First-principles data

Compound; Space group; System; Functional; Remark; Result; experiment
PuIn2 intermetallic; Fd-3m; -; DFT-LDA; -; atomic volume 23.6 A^3/atom; -
Hf2V3Fe; R-3m; -; SCAN; -; atomic volume 15.1 A^3/atom; -
NbIr2Al6; Fmmm; -; DFT (PBEsol); -; atomic volume 14.6 A^3/atom; -
lithium aluminum sulfide (LiAlS2); I-42d; -; DFT (PBEsol); -; calculated minimum direct band gap 3.370 eV; -
GeSe3; P21/m; +1.6% biaxial strain in the (001) plane; HSE06 hybrid DFT; -; calculated minimum direct band gap 0.593 eV; -
TmCuGe; P63mc; -1.2% uniaxial strain along [11-20]; DFT (PBEsol); -; "cell length a 4.177 Å; c 7.302 Å; density 9.248 g cm⁻³; mean nearest-neighbour distance 2.587 Å; shortest Cu–neighbor distance in the first coordination shell 2.406 Å; first-shell Cu bond distance (max.) 2.418 Å"; -
Zn2Cd3SeTe4; Cm; -; GW (G0W0@r2SCAN); -; calculated bandgap 1.81 eV; -
ScTi2B6; P6/mmm; -; r2SCAN+rVV10; -; atomic volume 9.0 A^3/atom; -
Cd4MgSTe4; Cm; -; r2SCAN meta-GGA; -; "density 5.174 g cm⁻³; mean nearest-neighbour distance 2.699 Å; cell length a 15.00 Å; unit cell dimension b 4.537 Å; c 11.05 Å; β (conventional cell) 119.8 degrees"; -
hafnium iridium antimonide (HfIrSb); P42/mmc; -; DFT-LDA; -; average DOS within approximately ±0.4 eV of the Fermi level 0.576 states/eV per atom; -
Ti2MnAu2CoAl2; P-4m2; -; PET-OMat-S (machine-learned potential); -; "arithmetic mean of the Voigt and Reuss shear moduli 49.70 GPa; VRH-averaged elastic modulus E 133.2 GPa; C11 169.0 GPa; C12 119.8 GPa; C13 119.7 GPa; C33 201.3 GPa"; -
VCu2 intermetallic; Immm; -; HISS; -; calculated bandgap 0.00 eV; -
strontium calcium nickel sulfide (Sr3Ca5Ni2S12); R32; (11-20) in-plane biaxial strain of -1.6%; HSE06 hybrid DFT; -; calculated minimum direct band gap 0.977 eV; -
Sc3Ir2Cd3 intermetallic; P-62m; -; r2SCAN+SOC; -; average DOS within approximately ±0.2 eV of the Fermi level 0.592 states/eV per atom; -
cadmium molybdenum fluoride (CdMoF6); R-3; +1.6% biaxial strain in (0001), no Poisson relaxation; r2SCAN meta-GGA; -; largest local magnetic moment (spin contribution) 1.283 Bohr magnetons; -
Co3Pt4Cu5; P3m1; -; HISS; -; "average DOS within approximately ±0.4 eV of the Fermi level 0.348 states/eV per atom; electron spin polarization in an energy window around EF -9.92 %; largest local magnetic moment (spin contribution) 1.833 Bohr magnetons"; -
gallium sulfide (GaS); R-3m; 4 GPa; mBEEF; -; electron effective mass m* 0.47 m₀; -
Co5Cu; P-6m2; -; EAM (force field); without LO-TO splitting; top zone-centre optical mode 315 cm-1; -
gold copper gallium telluride (AuCu2GaTe4); Pmm2; -; DFT (PBEsol); -; atomic volume 26.7 A^3/atom; -
CdMg3S4; Pmm2; -; DFT-LDA; -; atomic volume 22.3 A^3/atom; -
Fe2Au6Li intermetallic; C2/m; keeping the Fe2Au6Cu lattice; r2SCAN+SOC; -; "average DOS within approximately ±0.2 eV of the Fermi level 0.540 states/eV per atom; largest local magnetic moment (spin contribution) 3.296 Bohr magnetons; maximum absolute site-resolved orbital moment m_orb 0.027 Bohr magnetons"; -
C18H4I4N4S4; P-1; -; PET-OMat-S+D3(BJ) (machine-learned potential); -; formation energy from the elements 0.12 eV/atom; -
Fe2B; I4/mcm; -1.2% biaxial strain in the (001) plane; SevenNet-0 (machine-learned potential); -; atomic volume 8.9 A^3/atom; unstrained Fe2B (I4/mcm): volume = 9.24 Å³/atom (diffraction)
cadmium telluride (CdTe); P42/mnm; -; DD-RSH-CAM; -; calculated minimum direct band gap 1.694 eV; CdTe (zinc blende, F-43m): band gap = 1.5 eV